{"formula": "cadmium molybdenum sulfide CdMoS₂", "sg": "P6̄m2, no. 187", "xc": "r²SCAN", "volume [Å³ per atom]": 20}
{"formula": "WO3", "sg": "P63", "xc": "HSE", "calculated band gap [eV]": 3.3, "experiment": "WO3 (P21/c): band gap 2.8 eV (n-type)"}
{"formula": "Hf3N4", "sg": "Pnma", "xc": "the learned potential PET-MAD, at its own relaxed structure and not DFT's", "volume in a learned potential, at its own relaxed structure [Å³ per atom]": 13.63, "formation energy in a learned potential, at its own relaxed structures [eV per atom]": -1.682, "energy above rivals in a learned potential, at its own relaxed structures [meV per atom]": 216, "experiment": "Hf3N4 (I-43d): volume 10.75 Å³/atom (diffraction)"}
{"formula": "LiNiOF", "sg": "Pmmn", "xc": "r2SCAN+U", "bulk modulus [GPa]": 112}
{"formula": "vanadium molybdenum fluoride VMoF₈", "sg": "P2₁, no. 4", "xc": "HSE06+D3", "volume [Å³ per atom]": 14}
{"formula": "cadmium zinc iron sulfide Cd₂Zn₅Fe₂S₁₀", "sg": "P2₁, no. 4", "xc": "r2SCAN+rVV10", "bulk modulus [GPa]": 52}
{"formula": "barium molybdenum oxide Ba₃Mo₂O₇", "sg": "I4/mmm, no. 139", "xc": "r2SCAN+U", "calculated band gap [eV]": 1.3}
{"formula": "W₄Tc intermetallic", "sg": "P4₂/mmc, no. 131", "xc": "r²SCAN", "shear modulus [GPa]": 144, "Young's modulus [GPa]": 375}
{"formula": "sodium manganese oxide NaMn₂O₄", "sg": "Pnma, no. 62", "case": "double counting: following, bands: pbesol, kelvin: 600", "xc": "PBEsol+DMFT at 600 K, paramagnetic", "gap of the paramagnet by DMFT [eV]": 1.5, "paramagnet's largest lasting local moment along one axis by DMFT [μB]": 3.88, "largest instantaneous local moment along one axis by DMFT [μB]": 3.97}
{"formula": "GaZnMn₆Nb₆Si₄", "sg": "P3, no. 143", "xc": "r²SCAN", "formation energy [eV per atom]": -0.5}
{"formula": "Tm2B31C4", "sg": "P-3m1", "xc": "r²SCAN", "volume [Å³ per atom]": 8}
{"formula": "SrCaAu2As2", "sg": "P-3m1", "xc": "HSE06 with spin-orbit coupling", "band gap by HSE06 with spin-orbit coupling [eV]": 0.00, "inversion energy by HSE06 (negative if inverted) [eV]": -0.67}
{"formula": "bismuth ruthenium oxide Bi₂RuO₅", "sg": "P1, no. 1", "xc": "r2SCAN+rVV10", "volume [Å³ per atom]": 14}
{"formula": "lithium rhenium iodide Li₂ReI₆", "sg": "P3̄1m, no. 162", "xc": "r²SCAN", "formation energy [eV per atom]": -0.6}
{"formula": "Ti₅AgLi₁₂Si₆O₂₉", "sg": "Cmm2, no. 35", "xc": "r²SCAN", "shear modulus [GPa]": 60, "Young's modulus [GPa]": 152}
{"formula": "chromium indium silicide Cr₅In₃Si₂", "sg": "P1̄, no. 2", "xc": "r²SCAN", "largest atomic moment [μB]": 3.15, "magnetisation [T]": 0.00, "size of the spin polarisation at Fermi level [%]": 0.00}
{"formula": "MgCuOF₂", "sg": "P1, no. 1", "xc": "r²SCAN", "density [g/cm³]": 4.20, "energy above competing phases [meV/atom]": 163, "cohesive energy [eV/atom]": 4.49}
{"formula": "strontium nickel oxide Sr₃Ni₂O₆", "sg": "R3̄c, no. 167", "xc": "r2SCAN+U", "remark": "the magnetic order is undecided", "largest atomic moment [μB]": 1.69, "magnetisation [T]": 0.17, "lead of parallel spins over the best other order [meV per magnetic atom]": 0.0}
{"formula": "vanadium zinc carbide V₃Zn₃C", "sg": "Fd3̄m, no. 227", "case": "(111) face", "xc": "GGA-PBEsol", "surface energy [J/m²]": 2.3}
{"formula": "ScCoBi₇ intermetallic", "sg": "P6₃/mmc, no. 194", "xc": "r2SCAN+rVV10", "remark": "the magnetic order is undecided", "magnetic moment [μB per atom]": 0.0}
{"formula": "InGeSb", "sg": "C2/m, no. 12", "xc": "r2SCAN+rVV10", "bulk modulus [GPa]": 37}
{"formula": "molybdenum nickel silicide MoNi₂Si₂", "sg": "Pbcm, no. 57", "xc": "PET-MAD, harmonic, on a structure that the potential relaxed and DFT didn't", "lowest optical phonon at Γ (negative if imaginary) by a learned potential [cm⁻¹]": -90, "highest phonon at Γ without the LO shift by a learned potential [cm⁻¹]": 535, "lowest phonon among the waves that double the cell (negative if imaginary) by a learned potential [cm⁻¹]": -94, "most imaginary phonon (negative, or 0 if there is none) by a learned potential [cm⁻¹]": -94, "top of the phonon spectrum by a learned potential [cm⁻¹]": 535}
{"formula": "calcium lanthanum germanide Ca₂La₃Ge₅", "sg": "C222₁, no. 20", "xc": "GGA-PBEsol", "formation energy [eV per atom]": -0.8}
{"formula": "iron silver germanide Fe₂AgGe", "sg": "Pmn2₁, no. 31", "xc": "r²SCAN", "formation energy [eV per atom]": 0.2}
{"formula": "calcium zinc phosphide Ca₂ZnP₂", "sg": "Cmc2₁, no. 36", "xc": "r²SCAN", "magnetic moment [μB per atom]": 0.0}
{"formula": "MgTi4V7O16", "sg": "R-3m", "xc": "r2SCAN+U", "volume [Å³ per atom]": 11}
{"formula": "K₂HgTe₂O₆", "sg": "P1̄, no. 2", "xc": "r²SCAN", "density [g/cm³]": 5.20, "energy above competing phases [meV/atom]": 57, "cohesive energy [eV/atom]": 3.41}
{"formula": "titanium germanide Ti₅Ge", "sg": "Cmcm, no. 63", "xc": "r²SCAN", "magnetic moment [μB per atom]": 0.0}
{"formula": "Lu₂CdN₈O₂₄(123)", "sg": "I4̄, no. 82", "xc": "r²SCAN", "remark": "perhaps lowered by a distortion", "surface energy [J/m²]": 0.1}
{"formula": "Ti₄Ru₃Cu₃ intermetallic", "sg": "P2₁/m, no. 11", "xc": "r²SCAN", "volume [Å³ per atom]": 14}
{"formula": "Fe₁₂V₅O₃₀P", "sg": "C2, no. 5", "xc": "r2SCAN+U", "largest atomic moment [μB]": 3.97}
{"formula": "YTi₃Mo₂Fe₁₂ intermetallic", "sg": "P6̄2m, no. 189", "case": "double counting: fixed, bands: pbesol, kelvin: 600", "xc": "PBEsol+DMFT at 600 K with a fixed double counting, paramagnetic", "paramagnet's gap by DMFT [eV]": 0.0, "mass enhancement by DMFT": 2.00, "electronic heat capacity coefficient γ by DMFT, per formula unit [mJ/(mol K²)]": 174.6, "paramagnet's largest lasting local moment along one axis by DMFT [μB]": 0.94, "largest instantaneous local moment along one axis by DMFT [μB]": 2.05}